{"formula": "orthorhombic Mn3PtNi2", "sg": "#51", "xc": "HSEsol", "calculated electronic band gap [eV]": 0.00}
{"formula": "Zn2InAs2", "sg": "I4/mmm", "xc": "HSE06", "remark": "without LO-TO splitting", "top zone-centre optical mode [cm-1]": 183}
{"formula": "hexagonal Ba2AgNiSb2", "sg": "#187", "xc": "rev-vdW-DF2", "calculated electronic band gap [eV]": 0.00}
{"formula": "orthorhombic BaAu", "sg": "#62", "case": "+1.5% uniaxial strain along [010]", "xc": "PBEsol", "calculated electronic band gap [eV]": 0.00}
{"formula": "tetragonal Ag4In3SbO4S4", "sg": "#107", "xc": "vdW-DF-cx", "DOS within ~0.4 eV of E_F [states/eV per atom]": 0.282}
{"formula": "monoclinic Ir3Ni3Cu", "sg": "#8", "xc": "SevenNet-l3i5 (machine-learned potential)", "modulus of rigidity (Hill average) [GPa]": 91.30, "modulus of elasticity (Hill average) [GPa]": 244.9, "Hill-averaged Poisson ratio": 0.341, "longitudinal wave velocity of the polycrystalline aggregate [km/s]": 4.986, "transverse sound velocity v_t of the polycrystalline aggregate [km/s]": 2.448, "Debye temperature derived from elastic moduli [K]": 350.7}
{"formula": "SiO2", "sg": "P1", "case": "-1% uniaxial strain along [100]", "xc": "Tersoff (force field)", "mean atomic volume [Å^3/atom]": 18.6, "experiment": "unstrained SiO2 (P1): volume = 14.74 Å³/atom (diffraction)"}
{"formula": "Ba2GaTe4", "sg": "P21/m", "xc": "GAM", "DOS within ~0.4 eV of E_F [states/eV per atom]": 0.098}
{"formula": "tetragonal NbAs", "sg": "#109", "xc": "mBEEF", "mean atomic volume [Å^3/atom]": 17.0, "experiment": "volume = 17.39 Å³/atom (diffraction)"}
{"formula": "trigonal Hg2Zn4SeTe5", "sg": "#156", "xc": "HSE06", "mean atomic volume [Å^3/atom]": 30.0}
{"formula": "Sn2HfS6", "case": "nanosheet", "xc": "LDA", "IP [eV]": 6.80}
{"formula": "trigonal Ni2Pd4Cu3In3", "sg": "#156", "case": "at 3 GPa", "xc": "r2SCAN", "mean atomic volume [Å^3/atom]": 14.4}
{"formula": "VNi7", "sg": "Fm-3m", "case": "+3% biaxial strain in the (001) plane", "xc": "PBEsol", "calculated electronic band gap [eV]": 0.00}
{"formula": "orthorhombic Cd2Sn2STe3", "sg": "#47", "xc": "TASK", "calculated electronic band gap [eV]": 0.00}
{"formula": "monoclinic Mg2SnZnO4", "sg": "#10", "case": "at 16 GPa", "xc": "HSE06", "calculated lowest direct bandgap [eV]": 1.601, "hole conductivity effective mass (directional harmonic mean) [m₀]": 0.696}
{"formula": "trigonal HfTa2SiC4", "sg": "#156", "xc": "r2SCAN", "volumetric mass density [g/cm^3]": 9.412, "mean nearest-neighbour (NN) spacing [Å]": 2.005, "lattice parameter a [Å]": 3.385, "lattice constant c [Å]": 10.96, "average nearest-neighbor distance at the 4-coordinate Ta site [Å]": 2.076}
{"formula": "monoclinic Hf2CoSi2", "sg": "#12", "case": "+1.5% biaxial strain in the (001) plane", "xc": "r2SCAN", "mean atomic volume [Å^3/atom]": 15.6}
{"formula": "Rh6CoNiAl8", "sg": "I4/mmm", "case": "+3% biaxial strain in the (001) plane", "xc": "HSE06", "mean atomic volume [Å^3/atom]": 13.2}
{"formula": "tetragonal MgLaAgSn2", "sg": "#119", "xc": "r2SCAN", "ΔE_f [eV per atom]": -0.51}
{"formula": "triclinic C16H22Br6F2P2Sn", "sg": "#2", "xc": "optB86b-vdW", "remark": "doubtful: it includes the strain energy of another functional's geometry", "ΔE_f [eV per atom]": -0.30}
{"formula": "BeZn5Se2Te4", "sg": "P3m1", "xc": "PET-MAD-S 1.6 (machine-learned potential)", "lowest optical-branch frequency at the BZ center (negative for an imaginary mode) [cm-1]": 29.89}
{"formula": "B19 WIr", "case": "+3.38% shear strain between [001] and [100]", "xc": "r2SCAN", "DOS within ~0.2 eV of E_F [states/eV per atom]": 0.589, "average Fermi velocity [10⁵ m/s]": 5.621, "strain energy [meV per atom]": 9.051, "stress in shear [GPa]": 5.814}
{"formula": "Ga4AlP5", "sg": "R3m", "xc": "PBEsol", "mean atomic volume [Å^3/atom]": 20.2}
{"formula": "Gd2Pt5Si2", "sg": "P4/mmm", "xc": "TM", "magnetization M [μB/atom]": 1.57}